Calculated properties

Calculations on GaAl2N3 in P63mc (+1.8% shear strain between [1-100] and [0001]) with GLLB-SC yield a theoretical E$_g$ of 4.8 eV. In experiments on GaAl2N3 (alloy, P63mc), the band gap is 4.87 eV (film, optical transmittance and reflectance). With DFT (PBEsol), we obtain for PtNi$_2$ in No. 139 a formation energy of 0.0 eV atom⁻¹. With DFT (PBEsol), we obtain for AuCu3-type YIn3 in Pm-3m (remark: doubtful) a Fermi velocity averaged over the Fermi surface of 6.423 10⁵ m/s. With EAM (force field), we obtain for TaWCo$_6$ in No. 187 (uniaxial [11$\bar{2}$0] strain of -1.2%) an E$_{strain}$ of -2.154 meV atom⁻¹ and a uniaxial stress (tension positive) of 3.358 GPa. Calculations on YLuAl2O6 in I-42m with DFT (r2SCAN) yield a formation energy of -3.6 eV atom⁻¹. Calculations on CdZn$_2$O$_3$ in No. 156 with PET-OMat-S (machine-learned potential) yield a V/N of 14 Å3/atom. With DFT (PBEsol), we obtain for Al$_4$PAs$_2$Sb in No. 8 (remark: doubtful) an electron effective mass of 0.31 m0. Calculations on SnSi7 in P-43m (-1% biaxial strain in the (001) plane) with AM05 yield an E$_{strain}$ of 2.081 meV atom⁻¹ and an average in-plane normal stress (+ tensile, − compressive) of -1.503 GPa. Calculations on Na$_2$FeO$_3$ in No. 36 (+0.5% equibiaxial strain in (001)) with DFT (PBEsol) yield a V/N of 14 Å3/atom. Calculations on Cu$_4$Al$_3$ in No. 12 (+2% equibiaxial strain in (001)) with DFT (PBEsol) yield an electronic DOS in a window of about ±0.2 eV centered on the Fermi energy of 0.271 states/eV per atom, an E$_{strain}$ of 2.773 meV atom⁻¹ and an average in-plane normal stress (+ tensile, − compressive) of 1.302 GPa. With r2SCAN+D3(BJ), we obtain for RuO$_4$ in No. 15 (uniaxial [001] strain of +0.8%) a largest O–ligand distance in the first coordination shell of 1.689 Å and a mean lateral strain ε$_{lat}$ of -0.192 %. With DFT (PBEsol), we obtain for Fe$_2$PtPd in No. 65 a largest Fe–ligand distance in the first coordination shell of 2.682 Å. With DFT (PBEsol), we obtain for K3NbO8 in I-42m (+3.6% biaxial strain in the (100) plane, other dimensions held) a theoretical lowest direct band-gap energy E$_{dir}$ of 2.893 eV. With DFT (r2SCAN), we obtain for ScLuAl$_2$O$_6$ in No. 14 (under 3 GPa pressure) a largest Al–ligand distance in the first coordination shell of 1.862 Å and a relative volume change of -1.931 %. With DFT (PBEsol), we obtain for Ag$_3$Cu$_3$Sn$_2$ in No. 6 (+1.5% equibiaxial strain in (001)) (remark: doubtful) an E$_{strain}$ of 3.439 meV atom⁻¹. With DFT (r2SCAN), we obtain for W3Mo5N8 in P3m1 (+1.6% uniaxial strain along [0001]) a V/N of 10 Å3/atom. Calculations on Ag$_2$Cu$_2$Al in No. 160 (-0.8% equibiaxial strain in (0001)) with DFT (PBEsol) yield an electronic DOS in a window of about ±0.2 eV centered on the Fermi energy of 0.291 states/eV per atom, an E$_{strain}$ of 1.409 meV atom⁻¹ and an average in-plane normal stress (+ tensile, − compressive) of -1.871 GPa. With DFT (PBEsol), we obtain for ZrW$_3$C$_4$ in No. 166 (at the lattice parameters of ZrNb$_3$C$_4$) a mean nearest-neighbour distance of 2.225 Å and an avg. NN distance at the W site (6 neighbors) of 2.220 Å. Calculations on NbZrSi$_2$O$_8$ in No. 82 with DFT (PBE) yield a V/N of 10 Å3/atom. Calculations on Ta2WPtSi4 in Pm (-1.5% uniaxial strain along [010]) with DFT (PBE) yield an electronic DOS in a window of about ±0.2 eV centered on the Fermi energy of 0.573 states/eV per atom, an E$_{strain}$ of 0.625 meV atom⁻¹ and a uniaxial stress (tension positive) of -1.035 GPa. With LDA (VWN), we obtain for GeSi5 in Pmma a theoretical E$_g$ of 0.5 eV. Calculations on GeSi$_2$N$_4$ in No. 11 (+2% equibiaxial strain in (001)) with PET-OMat-S (machine-learned potential) yield a V/N of 12 Å3/atom. Calculations on Tl3AsSe3 in R3m (+2% biaxial strain in the (10-10) plane) with DFT (r2SCAN) yield a theoretical E$_g$ of 1.1 eV. Experiment gives unstrained Tl3AsSe3 (R3m) a band gap of 1.3 eV. Calculations on AlSn in No. 187 (uniaxial [0001] strain of -1.5%) with DFT (LDA) yield a lowest zone-centre optic mode frequency (negative when imaginary) of 132.5 cm^-1. Calculations on Ta$_2$PdS$_6$ in No. 12 (uniaxial [010] strain of +3%) with DFT (LDA) yield an electronic DOS in a window of about ±0.2 eV centered on the Fermi energy of 0.117 states/eV per atom. Calculations on a freestanding sheet of MnF$_2$ with PBEsol+U yield a largest single-site spin moment (m$_{max}$) of 4.523 Bohr magnetons. With SevenNet-0 (machine-learned potential), we obtain for Li$_2$VScO$_4$ in No. 10 (remark: without LO-TO splitting) a highest-frequency Γ mode without LO–TO splitting of 522 cm^-1. With DFT (LDA), we obtain for SbFeO$_2$F$_2$ in No. 15 (-1% equibiaxial strain in (100)) a largest single-site spin moment (m$_{max}$) of 4.108 Bohr magnetons. With DFT (PBE), we obtain for TaNbO$_5$ in No. 11 a m$_h$* (harmonic average over directions) of 2.350 m0. Calculations on WPtS4 in P-6m2 with PBE+D3(BJ) yield a V/N of 18 Å3/atom. Calculations on Ge$_2$SSe in No. 166 with DFT (PBE) yield a G$_{Hill}$ of 47.02 GPa, a VRH-averaged elastic modulus E of 112.1 GPa, an elastic stiffness coefficient c$_{11}$ of 119.5 GPa, an elastic stiffness coefficient c$_{12}$ of 24.74 GPa, an elastic stiffness coefficient c$_{13}$ of 38.13 GPa and an elastic stiffness coefficient c$_{33}$ of 105.2 GPa. Calculations on Bi$_2$O$_2$Se in No. 139 with PW91 yield a V/N of 20 Å3/atom. Measurements on it find a volume of 18.49 Å³/atom (diffraction).